DFT results

DFT-PBEsol gives rutile (O2Ti) a volume per atom of 10.3 Å³/atom. Measurements on it find a volume of 10.41 Å³/atom (diffraction).